Calculated properties

Calculations on trigonal InSiO3 in P-31m, No. 162 (-3% uniaxial strain along [1-100]) with HSE06 yield a cell parameter a of 5.098 Å, a lattice parameter c of 5.817 Å, a mass density of 4.750 g/cm³, a mean nearest-neighbour distance of 1.751 Å, a minimum distance from In to its nearest neighbors of 2.133 Å and a maximum first-shell bond length around indium of 2.179 Å.
With r2SCAN, we obtain for trigonal GaAl2Sb3 in P3m1, No. 156 a cell parameter a of 4.363 Å, a lattice parameter c of 21.35 Å, a mass density of 4.615 g/cm³ and a mean nearest-neighbour distance of 2.667 Å.
Experimentally, CdCl2 (R-3m) has a = 3.854 Å (CdCl2 type) and a density of 4.047 g/cm³ (298 K, specific gravity). With rev-vdW-DF2, we obtain for rhombohedral CdCl2 in R-3m, No. 166 a cell parameter a of 3.855 Å, a mass density of 4.076 g/cm³ and a mean nearest-neighbour distance of 2.656 Å.
Calculations on orthorhombic Hf2TiO5 in Cmc21, No. 36 (at 2 GPa) with r2SCAN yield a cell parameter a of 3.959 Å, a b lattice parameter of 10.46 Å, a lattice parameter c of 10.42 Å, a mass density of 7.463 g/cm³, a mean nearest-neighbour distance of 2.043 Å and a minimum distance from Hf to its nearest neighbors of 1.997 Å.
With HSE06, we obtain for monoclinic YLuH2O2S2 in Pm, No. 6 a cell parameter a of 5.404 Å, a b lattice parameter of 3.884 Å, a lattice parameter c of 6.297 Å, a mass density of 4.965 g/cm³, a mean nearest-neighbour distance of 1.739 Å and a lattice parameter β (conventional cell) of 113.6 degrees.
Experiment gives C24H18NPS (P-1) a = 9.731, b = 9.785, c = 11.128 Å (single crystal, 293 K, single-crystal X-ray diffraction, on the paper's own axes). Calculations on C24H18NPS in P-1 (at 1 GPa) with rVV10 yield a cell parameter a of 9.427 Å, a b lattice parameter of 9.399 Å, a lattice parameter c of 10.71 Å, a mass density of 1.480 g/cm³, a mean nearest-neighbour distance of 1.171 Å and a minimum distance from N to its nearest neighbors of 1.419 Å.
With PBEsol, we obtain for hexagonal Co3Ni in P-6m2, No. 187 (+0.5% biaxial strain in the (0001) plane) a cell parameter a of 2.474 Å, a lattice parameter c of 7.950 Å, a mass density of 9.276 g/cm³, a mean nearest-neighbour distance of 2.444 Å, a minimum distance from Ni to its nearest neighbors of 2.454 Å and a maximum first-shell bond length around nickel of 2.474 Å.
With r2SCAN, we obtain for trigonal Ni4In3Sn2Sb in P3m1, No. 156 a cell parameter a of 4.108 Å, a lattice parameter c of 12.76 Å, a mass density of 8.356 g/cm³, a mean nearest-neighbour distance of 2.556 Å, a minimum distance from Sb to its nearest neighbors of 2.648 Å and a maximum first-shell bond length around antimony of 2.685 Å.
With r2SCAN, we obtain for orthorhombic FeRu3Al12 in Amm2, No. 38 (-1.5% biaxial strain in the (001) plane) a cell parameter a of 6.373 Å, a b lattice parameter of 8.960 Å, a lattice parameter c of 9.174 Å, a mass density of 4.329 g/cm³, a mean nearest-neighbour distance of 2.395 Å and a minimum distance from Al to its nearest neighbors of 2.344 Å.
When unstrained Nb3Ir (Pm-3n) is measured, a = 5.135 Å (experimental value quoted from ICSD 640833) and the density is 11.52 g/cm³. Calculations on A15 Nb3Ir (+2.4% biaxial strain in the (111) plane) with r2SCAN yield a cell parameter a of 5.190 Å, a mass density of 11.20 g/cm³, a mean nearest-neighbour distance of 2.661 Å, a minimum distance from Nb to its nearest neighbors of 2.595 Å, a maximum first-shell bond length around niobium of 3.211 Å and a perpendicular strain ε_⊥ along the (111) normal of -2.352 %.
With r2SCAN, we obtain for rhombohedral TiV3C3 in R3m, No. 160 (-3% biaxial strain in the (0001) plane) a cell parameter a of 2.881 Å, a lattice parameter c of 28.75 Å, a mass density of 5.706 g/cm³, a mean nearest-neighbour distance of 2.030 Å, a minimum distance from V to its nearest neighbors of 1.972 Å and a maximum first-shell bond length around vanadium of 2.082 Å.
With PBEsol, we obtain for monoclinic YScAl4N6 in Pm, No. 6 (-1.2% uniaxial strain along [001]) a cell parameter a of 5.273 Å, a b lattice parameter of 3.052 Å, a lattice parameter c of 7.355 Å, a mass density of 4.572 g/cm³, a mean nearest-neighbour distance of 2.084 Å and a minimum distance from Al to its nearest neighbors of 1.992 Å.
As measured, unstrained TiCu4 (α, D1a, MoNi4 type, I4/m) has a = 5.84, c = 3.62 Å. With r2SCAN, we obtain for alpha-TiCu4 (+1.5% biaxial strain in the (001) plane) a cell parameter a of 5.892 Å, a lattice parameter c of 3.580 Å, a mass density of 8.072 g/cm³, a mean nearest-neighbour distance of 2.576 Å, a minimum distance from Ti to its nearest neighbors of 2.596 Å and a maximum first-shell bond length around titanium of 2.624 Å.
Calculations on tetragonal HfOSe in P4/nmm, No. 129 (-0.75% biaxial strain in the (110) plane) with HSE06 yield a cell parameter a of 3.607 Å, a lattice parameter c of 6.590 Å, a mass density of 10.59 g/cm³, a mean nearest-neighbour distance of 2.388 Å, a minimum distance from Se to its nearest neighbors of 2.815 Å and a maximum first-shell bond length around selenium of 3.087 Å.
Calculations on CoCu6Al7 in P2/m (-1.5% biaxial strain in the (001) plane) with r2SCAN yield a cell parameter a of 6.467 Å, a b lattice parameter of 2.853 Å, a lattice parameter c of 9.614 Å, a mass density of 5.981 g/cm³, a mean nearest-neighbour distance of 2.503 Å and a minimum distance from Cu to its nearest neighbors of 2.523 Å.
With r2SCAN, we obtain for monoclinic Pd4Au5 in C2/m, No. 12 (remark: doubtful: two programs disagree under PBEsol) a cell parameter a of 8.989 Å and a lattice parameter c of 8.556 Å.
Calculations on trigonal InMnVF6 in P312, No. 149 with r2SCAN yield a cell parameter a of 5.501 Å, a lattice parameter c of 5.660 Å, a mass density of 3.746 g/cm³ and a mean nearest-neighbour distance of 2.059 Å.
Calculations on monoclinic TiCrP8 in C2, No. 5 with r2SCAN (remark: doubtful) yield a cell parameter a of 5.292 Å, a b lattice parameter of 11.06 Å, a lattice parameter c of 6.004 Å, a mass density of 3.531 g/cm³, a mean nearest-neighbour distance of 2.236 Å and a lattice parameter β (conventional cell) of 111.5 degrees.
With r2SCAN+D3(BJ), we obtain for trigonal PtSn2Nb2S10 in P-3m1, No. 164 (at 6 GPa) a cell parameter a of 3.470 Å, a lattice parameter c of 26.70 Å, a mass density of 5.599 g/cm³, a mean nearest-neighbour distance of 2.465 Å, a minimum distance from Sn to its nearest neighbors of 2.506 Å and a maximum first-shell bond length around tin of 2.506 Å.
Calculations on triclinic Mg2MnN3 in P-1, No. 2 (-3% uniaxial strain along [001]) with PBEsol yield a cell parameter a of 5.300 Å, a b lattice parameter of 5.332 Å, a lattice parameter c of 5.724 Å, a mass density of 3.453 g/cm³, a mean nearest-neighbour distance of 1.840 Å and a minimum distance from N to its nearest neighbors of 1.678 Å.
With rev-vdW-DF2, we obtain for trigonal Cr2PdTe6 in P-31m, No. 162 a cell parameter a of 6.729 Å, a lattice parameter c of 5.789 Å, a mass density of 7.139 g/cm³, a mean nearest-neighbour distance of 2.686 Å, a minimum distance from Cr to its nearest neighbors of 2.680 Å and a maximum first-shell bond length around chromium of 2.680 Å.
Calculations on tetragonal TiCo4Al3 in I4/mmm, No. 139 (at 3 GPa) with r2SCAN yield a cell parameter a of 4.023 Å, a lattice parameter c of 11.42 Å, a mass density of 6.552 g/cm³, a mean nearest-neighbour distance of 2.454 Å, a minimum distance from Co to its nearest neighbors of 2.447 Å and a maximum first-shell bond length around cobalt of 2.475 Å.
Calculations on rhombohedral TiWCSi in R3m, No. 160 (+1.2% biaxial strain in the (0001) plane) with r2SCAN yield a cell parameter a of 3.111 Å, a lattice parameter c of 18.91 Å, a mass density of 8.543 g/cm³, a mean nearest-neighbour distance of 2.249 Å, a minimum distance from Ti to its nearest neighbors of 2.111 Å and a maximum first-shell bond length around titanium of 2.111 Å.
Calculations on cubic MgScIr4 in F-43m, No. 216 (+1% uniaxial strain along [111]) with r2SCAN yield a cell parameter a of 7.347 Å, a mass density of 14.04 g/cm³, a mean nearest-neighbour distance of 2.738 Å, a minimum distance from Ir to its nearest neighbors of 2.584 Å, a maximum first-shell bond length around iridium of 2.613 Å and an average lateral strain of -0.278 %.